DFT results

Calculations on W3MoS8 (Pmm2) with PBE+D3(BJ) yield a volume of 17.4 Å^3/atom.
With r2SCAN meta-GGA, we obtain for a sheet of In2Ga2SSe3 (+2.4% biaxial strain in its plane) (remark: doubtful) an electron affinity of 4.64 eV.
Calculations on columbite-type stannic oxide (-2.25% [100] uniaxial strain, lateral dimensions fixed) with r2SCAN meta-GGA yield an energy difference ΔE with respect to the unstrained lattice of 5.297 meV atom⁻¹ and a stress along the uniaxial loading direction (positive for tension) of -6.397 GPa.
With PW91, we obtain for NiCu<sub>3</sub> (Pm-3m) a softest optical mode frequency at q = 0 (negative if unstable) of 187.6 1/cm.
With DFT (PBE), we obtain for Ga<sub>2</sub>NAs (R3m) (uniaxial strain ε = +1.5% along [1-100]) a mean transverse strain ε<sub>trans</sub> of -0.413 %.
With DFT-LDA, we obtain for NaLiPd6 (C2/m) (remark: doubtful: it includes the strain energy of another functional's geometry) a formation energy per atom of -0.07 eV per atom.
Calculations on Sr<sub>2</sub>ZrPbO<sub>6</sub> (P4/mmm) with DFT (PBE) yield a volume of 15.1 Å^3/atom.
With DFT-LDA, we obtain for Mn3PtNi2Sb3 (P3m1) a total magnetic moment per atom of 1.33 μB/atom.
With DFT (PBEsol), we obtain for Ni2Al (P-3m1) a volume of 11.2 Å^3/atom.
With DFT (PBEsol), we obtain for MnCoNiGe (F-43m) a total magnetic moment per atom of 1.20 μB/atom. As measured, MnCoNiGe (alloy, Fm-3m) has a saturation moment per atom of 1.025 μB (5 K, magnetisation isotherm to 50 kOe).
Calculations on GaAl<sub>7</sub>As<sub>4</sub>Sb<sub>4</sub> (Cm) ((100) plane strained biaxially by +3%) with HSE06@PBE yield a calculated minimum direct band gap of 0.881 eV.
With DFT (PBEsol), we obtain for GeSc<sub>2</sub>Te<sub>4</sub> (I-4m2) a softest optical mode frequency at q = 0 (negative if unstable) of -30.47 1/cm.
Calculations on K<sub>2</sub>VNbO<sub>6</sub> (Fm-3m) with DFT (PBEsol) yield a volume of 11.7 Å^3/atom.
With r2SCAN meta-GGA, we obtain for SrZn<sub>2</sub>N<sub>2</sub> (P2/m) (uniaxial strain ε = +1.6% along [100]) a volume of 15.0 Å^3/atom.
With DFT (PBE), we obtain for Nb2WGe6 (C222) a N(E) within ~0.2 eV of E<sub>F</sub> of 0.336 states/eV per atom.
Calculations on RuAg (P4/mmm) with DFT (PBE) (remark: without LO-TO splitting) yield a highest phonon wavenumber at q = 0 (without LO–TO splitting) of 197 1/cm.
With r2SCAN meta-GGA, we obtain for InBN2 (P3m1) an electron effective mass m* of 0.20 m_e.
Calculations on LaYAl<sub>2</sub>O<sub>6</sub> (I-42m) with DFT (PBE) yield a volume of 10.7 Å^3/atom.
Calculations on SiGe (P2<sub>1</sub>) with DFT (PBEsol) yield a lattice parameter a of 5.786 Å, a lattice parameter b of 6.779 Å, a lattice constant c of 5.796 Å, a calculated density of 4.413 g/cm³, an average distance from each atom to its closest neighbor of 2.408 Å and a β (conventional cell) of 90.10 °.
Calculations on InGaNAs (P3m1) with PET-MAD-S 1.6 (machine-learned potential) yield a volume of 19.0 Å^3/atom.
With GW (G0W0@PBE), we obtain for Si<sub>5</sub>Ge<sub>3</sub> (P-43m) ((111) plane strained biaxially by -2.4%) a calculated energy band gap of 0.69 eV.
Calculations on ScSbTe<sub>3</sub> (C2) with DFT-LDA yield a formation energy per atom of -0.54 eV per atom.
Calculations on cubic silver(I) oxide (Pn-3m) with DFT-LDA (remark: doubtful: the gap is so narrow that the bands may be crossed or inverted) yield a calculated minimum direct band gap of 0.106 eV. As measured, it has a band gap of 1.35 eV (approximate).
With LAK, we obtain for FeB-type titanium monosilicide (uniaxial strain ε = +1.6% along [010]) a N(E) within ~0.2 eV of E<sub>F</sub> of 0.261 states/eV per atom.